{"formula": "CuPt-ordered In0.5Ga0.5As (11-20)", "case": "8.3 Å film", "xc": "PBEsol+D3", "remark": "doubtful: it includes the strain energy of another functional's geometry", "specific surface energy [J m⁻²]": 0.74}
{"formula": "cubic ordered Zn0.25Cd0.75S", "sg": "P-43m, no. 215", "case": "substitutional Se on the S site, 1 in 16", "xc": "HSE06@PBE", "computed largest energy gap near the Fermi level [eV]": 2.052, "computed energy separation between the highest filled and lowest empty states [eV]": 2.052}
{"formula": "Cu2Sb-type MnAlGe", "sg": "P4/nmm", "case": "neutral Al-on-Mn antisite, 24-atom cell", "xc": "DFT (r2SCAN)", "density of states within about 0.4 eV of the Fermi energy [states/eV per atom]": 0.325, "spin polarisation of the electronic states near the Fermi level [%]": 18.14, "net μ_spin per cell [Bohr magnetons]": 16.23, "maximum spin magnetic moment on a single atom [Bohr magnetons]": 2.590}
{"formula": "trigonal ordered Ta0.5Nb0.5C", "sg": "P3m1, no. 156", "case": "substitutional Pb on the Ta site, 1 in 9", "xc": "PW91", "remark": "doubtful: it includes the strain energy of another functional's geometry", "substitutional energy [eV]": 4.57}
{"formula": "tetragonal ordered Hf0.25Ti0.25Zr0.5O2", "sg": "I-42m, no. 121", "case": "neutral Ti on the Zr site, 24-atom cell", "xc": "hybrid DFT (HSE06)", "computed largest energy gap near the Fermi level [eV]": 4.713, "computed energy separation between the highest filled and lowest empty states [eV]": 4.713}
{"formula": "monoclinic TiSi2O6", "sg": "C2, no. 5", "case": "substitutional F on the O site (site 3 of 3), 1 in 24", "xc": "DFT (r2SCAN)", "net μ_spin per cell [Bohr magnetons]": 1, "maximum spin magnetic moment on a single atom [Bohr magnetons]": 0.560}
{"formula": "In3Al6CN8", "sg": "P1", "case": "far pair", "xc": "r²SCAN+D4", "remark": "doubtful: it includes the strain energy of another functional's geometry", "energy change ΔE on forming the pair from isolated defects [eV]": -0.066}
{"formula": "MgSnO2", "sg": "P21/m", "case": "(010) surface, 5.3 Å film", "xc": "HSE06+D3(BJ)", "computed band gap [eV]": 2.28}
{"formula": "orthorhombic Sb2Se3", "sg": "Pnma, no. 62", "case": "2D slab, 1 layer", "xc": "PBE+D3(BJ)", "⟨dNN⟩ [Å]": 2.714, "vertical height h between the lowest and highest atoms [Å]": 6.218, "cell length a [Å]": 3.993, "cell parameter along the b axis [Å]": 9.772}
{"formula": "trigonal Hf2ZrS6", "sg": "P-31m, no. 162", "case": "2D slab, 2 layers", "xc": "SevenNet-0+D3(BJ) (machine-learned potential)", "energy of cleavage [J m⁻²]": 0.44}
{"formula": "brookite (TiO2)", "lab value": "volume = 10.72 Å³/atom (diffraction)", "xc": "Buckingham (force field)", "volume [Å3/atom]": 10.6}
{"formula": "rhombohedral ordered InAl0.25Ga0.75O3", "sg": "R3, no. 146", "xc": "DFT (PBE)", "me* [m_e]": 0.19}
{"formula": "K2PtC2", "sg": "P-3m1", "case": "(11-20) surface, 7.6 Å film", "xc": "vdW-DF-C09", "ionisation energy [eV]": 2.46}
{"formula": "fluorite-type BaCl2 (111)", "case": "4.2 Å film", "xc": "DFT (r2SCAN)", "electron affinity [eV]": 1.47}
{"formula": "triclinic Re18SeN5", "sg": "P1, no. 1", "case": "close pair", "xc": "PET-MAD-S 1.6 (machine-learned potential)", "energy change ΔE on forming the pair from isolated defects [eV]": -0.430}
{"formula": "WC-type ZrS", "lab value": "a = 3.446, c = 3.445 Å (powder)", "xc": "DFT (PBE)", "cell length a [Å]": 3.448, "length of lattice vector c [Å]": 3.456, "ρ_calc [g/cc]": 5.753, "⟨dNN⟩ [Å]": 2.636, "minimum interatomic distance [Å]": 2.636}
{"formula": "orthorhombic Al3PN2 (110)", "sg": "Cmc21, no. 36", "case": "10.1 Å film", "xc": "PBE+D3(BJ)", "ionisation energy [eV]": 5.79}
{"formula": "tetragonal KCu4S3", "sg": "P4/mmm, no. 123", "case": "neutral K vacancy, 32-atom cell, from the pure elements", "xc": "DFT (PBEsol)", "formation energy E_f [eV]": 2.38}
{"formula": "altaite (PbTe)", "case": "(001) facet, 9.7 Å film", "lab value": "PbTe (cubic, Fm-3m): electron affinity = 4.6 eV (298 K)", "xc": "DFT (LDA)", "electron affinity [eV]": 4.07}
{"formula": "L12 Ag3Au", "sg": "Pm-3m", "xc": "PET-OMat-S (machine-learned potential)", "E_form [eV per atom]": -0.06}
{"formula": "tetragonal Co2PtPdSi2", "sg": "P-4m2, no. 115", "xc": "DFT (PBEsol)", "density of states within about 0.4 eV of the Fermi energy [states/eV per atom]": 0.499}
{"formula": "ceria (CeO2)", "sg": "Fm-3m", "case": "La substituting for Ce, 1 in 8", "lab value": "undoped CeO2 (fluorite, Fm-3m): band gap = 3.2 eV (single crystal, UV-visible absorption)", "xc": "DFT (PBE)", "computed largest energy gap near the Fermi level [eV]": 1.781, "computed energy separation between the highest filled and lowest empty states [eV]": 0.000}
{"formula": "trigonal Ge2SbAuTe5 (11-20)", "sg": "P3m1, no. 156", "case": "8.6 Å film", "xc": "DFT (PBE)", "ionisation energy [eV]": 4.66}
{"formula": "hexagonal MoNbTe4", "sg": "P-6m2, no. 187", "case": "substitutional vanadium on the Mo site, 1 in 4", "xc": "rev-vdW-DF2", "substitutional energy [eV]": -0.03}